DFT results

brownmillerite Ca2FeAlO5 by r2SCAN+U => net magnetic moment μ 0.00 μB/atom
V3Se4 (space group C2/m) by DFT-r2SCAN => net magnetic moment μ 0.00 μB/atom
Co2Pd3 (space group R-3m) by DFT-r2SCAN => net magnetic moment μ 0.96 μB/atom
half-Heusler YPdSb by DFT-r2SCAN => net magnetic moment μ 0.00 μB/atom
LaCu4Al (space group Cmmm) by DFT-r2SCAN => net magnetic moment μ 0.00 μB/atom
Zr5Al3N (space group P6_3/mcm) by DFT-r2SCAN => net magnetic moment μ 0.00 μB/atom
Ni2V4O9 (space group Cc) by r2SCAN+U+rVV10 (remark: the magnetic order is undecided) => net magnetic moment μ 0.13 μB/atom
Y2TeSe2 (space group Immm) by r2SCAN+rVV10 => net magnetic moment μ 0.00 μB/atom
LaRuSn2 (space group Cmcm) by DFT-r2SCAN => net magnetic moment μ 0.00 μB/atom
KIF4 (space group I4/mcm) by DFT-r2SCAN => net magnetic moment μ 0.00 μB/atom
BeZnSn2As4 (space group I-4) by DFT-r2SCAN => net magnetic moment μ 0.00 μB/atom
TiV5C6 (space group C2/m) by DFT-r2SCAN => net magnetic moment μ 0.00 μB/atom
(HPOI3)(AsF6) (space group Pnma) by r2SCAN+rVV10 => net magnetic moment μ 0.00 μB/atom
Rb2AgVS4 (space group Fddd) by r2SCAN+rVV10 => net magnetic moment μ 0.00 μB/atom
LiZrGe (space group P4/nmm) by DFT-r2SCAN => net magnetic moment μ 0.00 μB/atom
Rb2Zn(SO4)2·6H2O (space group P2_1/c) by r2SCAN+U+rVV10 => net magnetic moment μ 0.00 μB/atom
As2TeSe2 (space group C2/m) by DFT-r2SCAN => net magnetic moment μ 0.00 μB/atom
TcNi (space group I4_1/amd) by DFT-r2SCAN => net magnetic moment μ 0.00 μB/atom
SiC4H8Br4 (space group P-42_1c) by DFT-r2SCAN => net magnetic moment μ 0.00 μB/atom
Bi3ScO6 (space group R-3) by DFT-r2SCAN => net magnetic moment μ 0.00 μB/atom
PtS-type PtO by r2SCAN+rVV10 => net magnetic moment μ 0.00 μB/atom
Y2AuS (space group Cmcm) by DFT-r2SCAN => net magnetic moment μ 0.00 μB/atom
Ba3Ga3NbSi2O14 (space group P321) by DFT-r2SCAN => net magnetic moment μ 0.00 μB/atom
Sc3Co8Sn (space group P3m1) by DFT-r2SCAN => net magnetic moment μ 0.94 μB/atom
In2Nb3S6 (space group R32) by DFT-r2SCAN => net magnetic moment μ 0.00 μB/atom
RbScSe2 (space group R-3m) by DFT-r2SCAN => net magnetic moment μ 0.00 μB/atom
Mn2CoIn (space group Imm2) by DFT-r2SCAN => net magnetic moment μ 0.00 μB/atom; vs experiment: Mn2CoIn (F-43m): saturation moment per atom = 0.475 μB (polycrystal, 5 K, SQUID)
Na3Au2Sn (space group Fmm2) by DFT-r2SCAN => net magnetic moment μ 0.00 μB/atom
Li5Zr3Se8 (space group R-3m) by r2SCAN+rVV10 => net magnetic moment μ 0.00 μB/atom
RuSi4P4 (space group P1) by DFT-r2SCAN => net magnetic moment μ 0.00 μB/atom
Ni5Ge2 (space group P6_3cm) by DFT-r2SCAN => net magnetic moment μ 0.00 μB/atom
LiCu2 (space group Fd-3m) by DFT-r2SCAN => net magnetic moment μ 0.00 μB/atom